Computed values

We ran DFT (PBEsol) on tetragonal Sr₃Zr₂O₇ (I4/mmm, tetragonal) (in the unit cell of Sr₃Ti₂O₇) (remark: doubtful) and found that its hole effective mass (harmonic mean over directions) is 0.750 m0. We ran DFT (LDA) on trigonal TiMoCN (P3m1, trigonal) (under biaxial strain of -2.4% in the (101̄0) plane) (remark: doubtful: the k-mesh, or the interpolation on it, may be too coarse) and found that its electronic density of states near the Fermi level (within about 0.2 eV) is 0.353 states/eV per atom. When trigonal In₄TeSe₂S (P3m1, trigonal) is calculated with SevenNet-l3i5+D3(BJ) (machine-learned potential), the elastic constant C44 is 6.41 GPa and the Poisson's ratio (Voigt–Reuss–Hill average) is 0.330. When orthorhombic CaBaHf₂O₆ (Amm2, orthorhombic) is calculated with mBJ, the average electron effective mass is 0.71 m0. We ran DFT (PBEsol) on monoclinic ScGaN₂ (P2/m, monoclinic) (in the unit cell of ScInN₂) and found that its average nearest-neighbour interatomic distance is 2.117 angstrom and its average distance from the Ga site to its 6 nearest neighbors is 2.290 angstrom. When GaAl5PAs5 (Cm) is calculated with GFN1-xTB (tight binding), the lowest q = 0 optical phonon frequency ν_opt (minus sign if imaginary) is 47.61 cm⁻¹. We ran DFT (r2SCAN) on trigonal copper indium oxide (P3m1, trigonal) and found that its electronic density of states near the Fermi level (within about 0.2 eV) is 0.425 states/eV per atom and its average vF is 1.881 10⁵ m/s. We ran DFT (LDA) on trigonal GeBi₄Te₇ (P3̄m1, trigonal) (ε = -2.25% along [11̄00], all other strain components zero) and found that its calculated smallest direct gap is 0.363 eV. When unstrained GeBi4Te7 (P-3m1) is measured, the band gap is 0.21 eV (powder, temperature dependence of resistivity in the intrinsic region). When cinnabar-type mercury telluride is calculated with PBE+D3(BJ)-ATM+SOC, the lowest q = 0 optical phonon frequency ν_opt (minus sign if imaginary) is 24.15 cm⁻¹. When cubic CoPtNi₆ (Fm3̄m, cubic) is calculated with DFT (PBEsol), the calculated bandgap is 0.00 eV. When orthorhombic Ba₃Ti₂SnO₉ (Cmm2, orthorhombic) (+2.4% uniaxial strain parallel to [010]) is calculated with DFT (PBEsol), the average volume per atom is 13.4 Å^3/atom. We ran MACE-MPA-0 (machine-learned potential) on monoclinic PtPdIr₂Si₄ (Pm, monoclinic) and found that its ΔEf is -0.68 eV per atom. When h-magnesium oxide (P6₃/mmc, hexagonal) (under biaxial strain of -2.4% in the (112̄0) plane) is calculated with DFT (PBE), the average volume per atom is 11.1 Å^3/atom. In experiments on unstrained MgO (Fm-3m), the volume is 9.35 Å³/atom (300 K, diffraction). We ran DFT (r2SCAN) on rhombohedral Pb₂ZrRuO₆ (R3m, rhombohedral) (under an applied pressure of 8 GPa) and found that its crystallographic density Dx is 9.114 g cm⁻³ and its average nearest-neighbour interatomic distance is 2.096 angstrom. We ran HSE06@PBE on tetragonal GaInAl₂N₄ (P4/mmm, tetragonal) (under an applied pressure of 4 GPa) and found that its calculated smallest direct gap is 3.705 eV. When monoclinic HgZn₂O₃ (Cm, monoclinic) is calculated with DFT (PBE), the ΔEf is -0.99 eV per atom. We ran DFT (PBE) on ZrSiO4 (I41/amd) (-3% uniaxial strain along [110]) and found that its average lateral strain is 1.081 %. When TaNbCN (P3m1) (-2.4% uniaxial strain along [0001]) is calculated with DFT (PBEsol), the average volume per atom is 10.8 Å^3/atom. When monoclinic CPb₂O₆ (C2, monoclinic) is calculated with DFT (PBEsol), the crystallographic density Dx is 8.274 g cm⁻³, the average nearest-neighbour interatomic distance is 1.732 angstrom, the lattice parameter a is 8.480 angstrom, the cell parameter along the b axis is 3.925 angstrom, the lattice parameter c is 6.362 angstrom and the conventional-cell β is 98.05 degrees. We ran DFT (PBEsol) on CdZnSeTe (R3m) (remark: without LO-TO splitting) and found that its maximum zone-center phonon frequency (no LO-TO splitting) is 207 cm⁻¹. We ran DFT (LDA) on MgSc2O4 (I4/mmm) (remark: doubtful: it includes the strain energy of another functional's geometry) and found that its ΔEf is -3.22 eV per atom. We ran PW91 on pyrite-type cobalt ditelluride and found that its electronic density of states near the Fermi level (within about 0.4 eV) is 0.674 states/eV per atom. When cubic NiPtCuAl (F4̄3m, cubic) is calculated with DFT (PBEsol), the electronic density of states near the Fermi level (within about 0.2 eV) is 0.485 states/eV per atom and the average vF is 6.540 10⁵ m/s. We ran r²SCAN+rVV10 on rhombohedral BaFe₂TiO₆ (R3, rhombohedral) and found that its maximum spin magnetic moment on a single atom is 3.933 μ_B.